{"formula": "ordered Sn₀.₂Ge₀.₈(101) slab", "sg": "I4₁/a", "case": "H-terminated 9.9 Å slab", "xc": "r²SCAN", "surface energy γ relative to the bulk crystal and gas-phase H₂ [J m-2]": 0.425}
{"formula": "BaSrSi(100) slab", "sg": "Pnma", "case": "16.8-Å-thick slab", "xc": "GGA-PBEsol", "surface energy [J m-2]": 0.55}
{"formula": "Y₄ZnN₃", "sg": "P6₃/mmc", "xc": "GGA-PBEsol", "density of states within about 0.4 eV of the Fermi energy [states/eV per atom]": 0.438}
{"formula": "Ba₂MgAs₂(100) slab", "sg": "Cmc2₁", "case": "6.8-Å-thick slab", "xc": "SCAN+rVV10", "ionisation energy [eV]": 3.29}
{"formula": "Ti₂In₅", "sg": "P4/mbm", "case": "Sn_Ti center, 1 in every 8 substituted", "xc": "HSE", "density of states within about 0.4 eV of the Fermi energy [states/eV per atom]": 0.451}
{"formula": "TiRhPdCu", "sg": "Pmmm", "xc": "HSE", "density of states within about 0.4 eV of the Fermi energy [states/eV per atom]": 0.251}
{"formula": "MoSTe", "sg": "P6̄m2", "case": "S_Te⁰ center, 54-atom cell, μi = μi(pure element)", "xc": "rVV10", "formation enthalpy [eV]": -1.48}
{"formula": "NbW₂AlN₄", "sg": "Pm", "case": "V_N⁰ center (site 2 of 4), supercell of 32 atoms", "xc": "rev-vdW-DF2", "density of states within about 0.4 eV of the Fermi energy [states/eV per atom]": 0.364}
{"formula": "triiron aluminide(100) slab", "sg": "I4/mmm", "case": "6.0-Å-thick slab", "xc": "r²SCAN", "density of states within about 0.2 eV of the Fermi energy [states/eV per atom]": 0.693, "largest on-site spin moment [μB]": 2.877}
{"formula": "Ti₄AlC₂S(112̄0) slab", "sg": "P6̄m2", "case": "7.8-Å-thick slab", "xc": "HISS", "density of states within about 0.2 eV of the Fermi energy [states/eV per atom]": 0.325}
{"formula": "URh₂B₂C", "sg": "Fmmm", "xc": "GGA-PBEsol", "longitudinal wave velocity of the polycrystalline aggregate [km s⁻¹]": 5.454, "S-wave velocity of the polycrystalline material [km s⁻¹]": 2.418, "Debye temperature (elastic) [K]": 356.2}
{"formula": "Mg₂AsN₃", "sg": "Cmc2₁", "case": "S_N center (next to 1 As), 1 in every 24 substituted", "xc": "HSE", "calculated widest gap in the density of states around EF [eV]": 2.728, "calculated HOMO-LUMO gap [eV]": 0.808, "total spin moment per cell [μB]": 1, "largest on-site spin moment [μB]": 0.215}
{"formula": "ScBiRu2O6", "sg": "R3", "case": "neutral O interstitial, 30-atom cell, from the pure elements", "xc": "GGA-PBEsol", "formation enthalpy [eV]": -0.31}
{"formula": "W₂Mo(100) slab", "sg": "I4/mmm", "case": "11.0-Å-thick slab", "xc": "r²SCAN+SOC", "density of states within about 0.2 eV of the Fermi energy [states/eV per atom]": 0.821}
{"formula": "Cd4ZnTe5", "sg": "Cm", "experimental value": "Cd4ZnTe5 (alloy, F-43m): band gap = 1.57 eV (300 K, optical transmission cut-on)", "xc": "r²SCAN+SOC", "calculated widest gap in the density of states around EF [eV]": 0.974, "calculated HOMO-LUMO gap [eV]": 0.974}
{"formula": "Sc4RuZn", "sg": "P4/mmm", "case": "(110) surface, 9.1 Å film", "xc": "r²SCAN+D3(BJ)", "calculated energy band gap [eV]": 0.00}